Simulation summary

With GW (G₀W₀@HSE06), we obtain for monoclinic HfO2 (+3% [001] uniaxial strain, lateral dimensions fixed) a theoretical electronic band gap of 6.2 eV. As measured, unstrained HfO2 (P21/c) has a band gap of 5.9 eV.
Calculations on monoclinic CsKSn2O3 (space group C2) with r2SCAN meta-GGA (remark: without LO-TO splitting) yield an ω_max(Γ) of 668 cm⁻¹.